Crystal, Symmetry, Case, Method, Computed band gap E_g [eV], expt.
GaAlTe2, Cm, -, HSE06, 1.8, -
BaAu2F8, "P-1, #2", -, r2SCAN, 2.9, -
KLaAlF7, "C2/m, #12", -, r²SCANh, 8.8, -
LiCaH3, "Pm-3m, #221", -, DD-RSH-CAM, 2.9, -
Na3Au(N3)2, "P-3m1, #164", -, HSE06, 1.1, -
NiZr2S4, "Cm, #8", -, DD-r²SCANH with spin-orbit coupling, 0.5, -
MnIrSi, "Pnma, #62", -, PBE, 0.0, -
beta-hafnium nitride iodide, -, -, HSE06, 1.8, -
Ti3Bi, "Cmcm, #63", spin-unpolarized, r2SCAN, 0.0, "Ti3Bi (phase not stated): band gap = 0 eV (a metal, no gap)"
BaCdSiSe4, "Ama2, #40", -, HSE06, 3.0, -
Ba2OTe, "P4/nmm, #129", -, DD-r²SCANH with spin-orbit coupling, 3.1, "band gap = 2.93 eV (single crystal, optical absorption edge)"
rock-salt silver bromide, -, -, r²SCAN+rVV10, 1.2, band gap = 2.68 eV (indirect)
TiGeO3, R-3, -, HSE06, 1.9, -
Sc2Ni2Hg, Cmmm, -, r2SCAN, 0.0, -
CaCo3O5, "Cmcm, #63", -, r2SCAN, 1.1, -
Ba7O4I6, "C2/m, #12", -, HSE06, 2.5, -